Calculations on ScVGa4 in I-4m2 with DFT-r2SCAN yield a largest site-resolved magnetic moment of 1.75 μB, a net magnetization of 0.00 T, an unsigned degree of spin polarisation at E_F of 0.00 % and a FM stabilisation energy against the most favourable competing order of -69 meV per magnetic atom.
With r²SCAN+rVV10, we obtain for Ba2FeS4 in Pnma a largest site-resolved magnetic moment of 3.09 μB, a net magnetization of 0.00 T, an unsigned degree of spin polarisation at E_F of 0.00 % and a FM stabilisation energy against the most favourable competing order of -25 meV per magnetic atom.
Calculations on Zn2Mn2GaRhO8 in P4_32_12 with DFT-r2SCAN yield a largest site-resolved magnetic moment of 3.27 μB, a net magnetization of 0.00 T and a FM stabilisation energy against the most favourable competing order of -8 meV per magnetic atom.
Calculations on LaNi4Ir in Cmmm with DFT-r2SCAN yield a largest site-resolved magnetic moment of 0.50 μB, a net magnetization of 0.22 T, an unsigned degree of spin polarisation at E_F of 23 % and a FM stabilisation energy against the most favourable competing order of 6 meV per magnetic atom.
With r²SCAN+U, we obtain for SrV11As8O35 in P4 (remark: the magnetic order is undecided) a largest site-resolved magnetic moment of 0.71 μB, a net magnetization of 0.02 T and a FM stabilisation energy against the most favourable competing order of -7 meV per magnetic atom.
With DFT-r2SCAN, we obtain for Ta2PtS6 in P-3m1 (remark: the magnetic order is undecided) a largest site-resolved magnetic moment of 0.34 μB, a net magnetization of 0.09 T, an unsigned degree of spin polarisation at E_F of 68 % and a FM stabilisation energy against the most favourable competing order of 0.0 meV per magnetic atom.
Calculations on Nb3Sn in P4/mmm with DFT-r2SCAN yield a largest site-resolved magnetic moment of 0.73 μB, a net magnetization of 0.00 T, an unsigned degree of spin polarisation at E_F of 0.00 % and a FM stabilisation energy against the most favourable competing order of -22.1 meV per magnetic atom.
Calculations on LiNbO3-type nickel titanium trioxide with r²SCAN+U yield a largest site-resolved magnetic moment of 1.67 μB, a net magnetization of 0.00 T and a FM stabilisation energy against the most favourable competing order of -7 meV per magnetic atom. Experiment gives NiTiO3 (trigonal, R-3) an ordered moment of 2.2 μB (for Ni, 4.2 K). Experiment gives NiTiO3 (R-3) a saturation moment per atom of 0.446 μB (in a saturating field, 1.5 K, pulsed-field magnetisation).